Fe3VSe4 [#81], absolute temperature 300 K / DFT (r2SCAN) / intragranular κ_lat along the a axis (grain size 100 nm) 2.9 W m-1 K-1 / intragrain lattice thermal conductivity along b for a grain size of 100 nm 2.9 W m-1 K-1 / c-axis κph within one 100 nm crystallite 3.2 W m-1 K-1
YSiTe3 [#162] / r2SCAN+rVV10 / one-dimensional rms displacement of Y atoms at 0 K 0.044 Å / one-dimensional rms displacement of Si atoms at 0 K 0.051 Å / one-dimensional rms displacement of Te atoms at 0 K 0.042 Å
CuIn3P2S2 [#115] / DFT (r2SCAN) / dω_max/dP 5.6 cm-1/GPa / Grüneisen parameter of the highest-frequency mode 1.15 / min. Grüneisen γ (modes ≥ 50 cm-1) -1.1 / elastic bulk modulus 70 GPa
PbSe3 [#11] / r2SCAN + SOC (remark: The undoped crystal's own electrons and holes change the coefficient by 10 μV/K or more up to 10¹⁸ per cm³ at 300 K, up to 10¹⁹ at 600 K and up to 10²⁰ at 900 K, and the second set's often at heavier doping and lower temperature too. Those values hang on the gap, and on giving electrons and holes the same relaxation time. r2SCAN usually makes a gap too narrow. HSE06 gives these bands a gap of 0.39 eV) / undoped Seebeck coefficient along the best-conducting direction at 300 K 444 μV/K / undoped Seebeck coefficient along the best-conducting direction at 600 K 375 μV/K / undoped Seebeck coefficient along the best-conducting direction at 900 K 322 μV/K / intrinsic S at T = 300 K along the principal axis with the second-largest σ -300 μV/K / intrinsic S at T = 600 K along the principal axis with the second-largest σ -204 μV/K / intrinsic S at T = 900 K along the principal axis with the second-largest σ -170 μV/K
α-quartz SiO2 [P3221] / DFT (r2SCAN) / ⟨ε_static⟩ 4.4 / average polar optical phonon (POP) energy 105 meV / mean phonon frequency 71 meV [experiment: static permittivity = 4.34 (quartz, single crystal, 290 to 295 K, at 30 MHz)]
FeOsO4 [#109] / r2SCAN+U / mean on-site interatomic force constant (IFC) for Fe 209 N/m / mean on-site interatomic force constant (IFC) for Os 587 N/m / mean on-site interatomic force constant (IFC) for O 233 N/m
Nb(S2)(P2S6) [#64] / r2SCAN+rVV10 / average volume per atom 25.6 Å3/atom [experiment: volume = 25.61 Å³/atom (diffraction)]
Bi2Te3 (bismuth telluride) [#160] / r2SCAN+rVV10 / average volume per atom 35.4 Å3/atom [experiment: Bi2Te3 (R-3m): volume = 33.95 Å³/atom (diffraction)]
M-type yttrium tantalate / DFT (r2SCAN) / Fröhlich α (holes) 4.01 / stabilisation energy of the hole polaron 297 meV / average energy of the polar longitudinal-optic modes 70 meV
tetragonal Ba2YCu3O6 [P4/mmm], at 600 K / DFT (r2SCAN) / phonon frequency at 50% of cumulative κ_lat (grain size 100 nm) 91 cm⁻¹ / phonon frequency at 90% of cumulative κ_lat (grain size 100 nm) 344 cm⁻¹
BaCaAs2 [#187], absolute temperature 300 K / r2SCAN+rVV10 / frequency below which phonons contribute 50% of κL 54 cm⁻¹ / frequency below which phonons contribute 90% of κL 95 cm⁻¹
BaNd2PdO5 [#127] / DFT (r2SCAN) / one-dimensional rms displacement of Ba atoms at 298 K 0.094 Å / one-dimensional rms displacement of Nd atoms at 298 K 0.065 Å / one-dimensional rms displacement of Pd atoms at 298 K 0.061 Å / one-dimensional rms displacement of O atoms at 298 K 0.093 Å
Ca2GeS4 [Pnma], holes / r2SCAN + SOC / thermoelectric power at 600 K and a carrier density of 1e+18 cm⁻³ 734 μV/K / thermoelectric power at 600 K and a carrier density of 1e+19 cm⁻³ 536 μV/K / thermoelectric power at 600 K and a carrier density of 1e+20 cm⁻³ 338 μV/K / thermoelectric power at 600 K and a carrier density of 1e+21 cm⁻³ 143 μV/K
Y6RhO12 [#148], absolute temperature 300 K / DFT (r2SCAN) / lattice thermal conductivity κL 4.2 W m-1 K-1 / isotope-pure lattice thermal conductivity (LTC) 4.2 W m-1 K-1 / κL at 100 nm grain size 2.9 W m-1 K-1 / phonon thermal diffusivity 1.7 mm²/s / volumetric specific heat at constant volume 2.46 MJ/(m³ K) / Cv-weighted anharmonic phonon linewidth as % of frequency 2.6
AgMo3O6(PO4)2 [#11] / r2SCAN+U / max. phonon frequency 1204 cm⁻¹ / maximum longitudinal phonon frequency at the Gamma point 1204 cm⁻¹ / phonon band center 447 cm⁻¹ / Debye temperature ΘD based on the mean phonon frequency ⟨ω⟩ 857 K / largest phonon DOS gap 133 cm⁻¹ / phonon zero-point energy EZP 83.0 meV atom⁻¹
SrIrP [#198] / DFT (r2SCAN) / maximum phonon energy 52 meV